DFT results

Calculations on monoclinic Ge2 S2 Sb2 Se2 Te1 (space group Cm) with LDA yield an atomic volume of 25 Å^3/atom. Calculations on tetragonal Hf1 O8 Ti2 Zr1 (space group I-4) with LDA yield an atomic volume of 10 Å^3/atom. Calculations on Ca2SiCO6 (space group R32) with PBE yield an atomic volume of 14 Å^3/atom. With MACE-MPA-0+D3(BJ) (machine-learned potential), we obtain for orthorhombic silicon(IV) oxide (space group C222<sub>1</sub>) an atomic volume of 15 Å^3/atom. In experiments on SiO2 (C2221), the volume is 15.08 Å³/atom (diffraction). With PET-OMat-S (machine-learned potential), we obtain for cubic ordered Ta<sub>0.25</sub>Nb<sub>0.75</sub> (space group Fm-3m) an atomic volume of 18 Å^3/atom. With PBEsol, we obtain for orthorhombic Ge1 O8 Sn1 Ti2 (space group Pmmm) an atomic volume of 11 Å^3/atom. With PBE, we obtain for Hf2TiSnO8 (space group P2) an atomic volume of 14 Å^3/atom. Calculations on tetragonal Ba2 Hf4 O12 Pb1 Sr1 (space group I4/mmm) with SevenNet-l3i5 (machine-learned potential) yield an atomic volume of 15 Å^3/atom.